First-principles data

Sc6N5 in C2/m, monoclinic, (10-1) facet by DFT (r2SCAN) => surface energy per unit area 1.4 J/m^2
Zr2Co in I4/mcm, (321) surface by DFT (r2SCAN) => surface energy per unit area 1.9 J/m^2
Mg3MnNi8 in R3m, rhombohedral by r2SCAN+DMFT at 600 K with a fixed double counting (remark: with mostly assumed scattering) => DMFT power factor in the paramagnetic state at 600 K 0.0 μW/(cm K²), electronic contribution to the thermal conductivity of the paramagnetic phase at 600 K (DMFT) 26.3 W m⁻¹ K⁻¹
Er2NiS in Cmcm, orthorhombic by linear response in r2SCAN => electron-phonon interaction constant λ 0.57
orthorhombic RhSi, (011) facet by DFT (r2SCAN) => surface energy per unit area 1.6 J/m^2
TbNb2Fe9 in R-3m, rhombohedral by DFT (r2SCAN) => mean atomic volume 14 Å^3/atom
Zr2N in P-31m, trigonal, spin-orbit: if heavy by phonons alone in r2SCAN, at 300 K => intrinsic (phonon-limited) resistivity ρe-ph at T = 300 K (r²SCAN plus SOC correction, if any) 120.39 uOhm cm, electron MFP at 300 K (r²SCAN, incl. SOC correction if any) 2.1 nm
Na5YO4 in Immm by hybrid DFT (HSE06) => formation enthalpy -1.8 eV atom⁻¹
KNdO2 in R-3m, rhombohedral by DFT (r2SCAN) => lattice thermal conductivity along the a axis at 300 K from the Boltzmann transport equation with r2SCAN 8.16 W m⁻¹ K⁻¹, lattice thermal conductivity along the b axis at 300 K (BTE, r2SCAN) 8.16 W m⁻¹ K⁻¹, lattice contribution to the c-axis thermal conductivity at 300 K from Boltzmann transport theory at the r2SCAN level 3.26 W m⁻¹ K⁻¹, r2SCAN BTE mean free path Λ50 at 50% thermal conductivity accumulation at 300 K 24.2 nm, isotopically pure average lattice thermal conductivity at 300 K (r2SCAN, BTE) 6.62 W m⁻¹ K⁻¹, fractional four-phonon contribution to the inverse lifetime of heat-carrying phonons at 300 K from Boltzmann transport theory at the r2SCAN level 9.5 %
X1-La2SiO5 by hybrid DFT (HSE06) => κph(300 K) along a from HSE06 Boltzmann transport calculations 2.97 W m⁻¹ K⁻¹, lattice thermal conductivity κb at 300 K from HSE06 BTE calculations 2.54 W m⁻¹ K⁻¹, component of the lattice thermal conductivity tensor along c at 300 K (DFT-HSE06, BTE) 3.32 W m⁻¹ K⁻¹, phonon mean free path at 50% cumulative lattice thermal conductivity at 300 K (BTE, HSE06) 32.6 nm, isotopically pure mean κL at 300 K (HSE06, BTE) 2.99 W m⁻¹ K⁻¹, relative contribution of four-phonon processes to the scattering of heat-carrying modes at 300 K, from the Boltzmann transport equation with HSE06 4.5 %
LaCu2In2 in C2/m, monoclinic by r2SCAN+rVV10, with independent particles => film k at 193 nm 1.97, n_film(193 nm) 0.99
KSmS2 in R-3m by r2SCAN+rVV10 => density ρ 3.96 g cm⁻³, E_hull (compound itself excluded from the hull) -178 meV/atom
BaV13O18 in P-1, triclinic by r2SCAN+U => mean atomic volume 11 Å^3/atom [measured: BaV13O18 (R-3): volume 10.09 Å³/atom (diffraction)]
Pb2Sb2Te4S in P-3m1, trigonal by r2SCAN+rVV10 => density ρ 7.00 g cm⁻³, E_hull (compound itself excluded from the hull) 12 meV/atom, E_coh 3.08 eV atom⁻¹
MoNi8 in I4/mmm, tetragonal, wavelength: 633, thickness: 10 by DFT-PBEsol => CIELAB yellow-blue coordinate b* 2, metric chroma (C*) 2, α_sol (flat surface) 28 %, light transmittance τv of a layer of thickness 10 nm under daylight illumination 13 %, photon-energy span of the hyperbolic band 0.00 eV, reflectance contrast between polarisations at 633 nm 3 points
CaZn2O3 in Cmc2_1, orthorhombic by DFT (r2SCAN) => ion-clamped dielectric constant (r²SCAN) 3.71
Sc2Rh3Zn in P-3m1, trigonal by DFT (r2SCAN) => density ρ 8.39 g cm⁻³, E_hull (compound itself excluded from the hull) -16 meV/atom, E_coh 5.23 eV atom⁻¹, N(EF) 0.24 per eV per atom
La2I3Cl3 in Cm by DFT (r2SCAN) => incompressibility 14 GPa
Ga2Te3 in Cc, monoclinic by r2SCAN with independent particles and HSE06's gap, where absorption reaches 1 per μm (remark: by direct transitions alone, 0.52 eV above the indirect gap) => optical absorption edge taken at α = 1 μm⁻¹ 1.82 eV
La2CuSb4 in P-4m2, tetragonal by r2SCAN+rVV10, for the best-conducting or the mean polarisation (remark: above a zero of ε1 at 2.03 eV that is too damped to count) => lowest plasmon resonance energy (max-conductivity or avg. polarization) 14.69 eV
Th3C2Br in P6_3/mmc, hexagonal by the Boltzmann equation for a metal (on r2SCAN's electron-phonon coupling, with PBEsol's spin-orbit correction) => electron MFP at 300 K (r²SCAN, incl. SOC correction if any) 2.2 nm, intrinsic (phonon-limited) resistivity ρe-ph at T = 300 K (r²SCAN plus SOC correction, if any) 136.85 uOhm cm, line resistivity at 8 nm linewidth and 300 K (square cross-section, r2SCAN with any spin-orbit coupling correction) 110.6 uOhm cm, Drude relaxation time at 300 K 5.87 fs, resistivity anisotropy ρ_max/ρ_min (r2SCAN, with any spin-orbit correction) 10.77, ρph(300 K) along the best-conducting direction (r2SCAN, SOC-corrected where applicable) 95.47 uOhm cm
ErOBr in P4/nmm, tetragonal by HSE06+D3 => density ρ 7.73 g cm⁻³, E_hull (compound itself excluded from the hull) -99 meV/atom
CaNi2Cu3 in Cmmm by DFT (r2SCAN) => mean imaginary relative permittivity ε″ due to interband transitions in the 800–2500 nm range 36.4, mean absorption cross section per unit volume of a small sphere in water at wavelengths from 700 to 1350 nm 4.3 μm² per μm³, mean absorption cross section per unit volume of a small sphere in water at wavelengths from 400 to 700 nm 17.3 μm² per μm³
CsNaCd2 in R3m, rhombohedral by DFT (r2SCAN) => line resistivity at 8 nm linewidth and 300 K (square cross-section, r2SCAN with any spin-orbit coupling correction) 40.2 uOhm cm, Drude relaxation time at 300 K 7.99 fs, electrical resistivity due to phonon scattering at 77 K in the Ziman approximation, using r2SCAN with any correction for spin-orbit interaction 9.44 uOhm cm, ħω_p (r²SCAN) 3.95 eV, relative increase in electron-phonon resistivity with temperature at 300 K in r²SCAN (spin-orbit correction included, if any) 0.337 % per K, resistivity anisotropy ρ_max/ρ_min (r2SCAN, with any spin-orbit correction) 13.06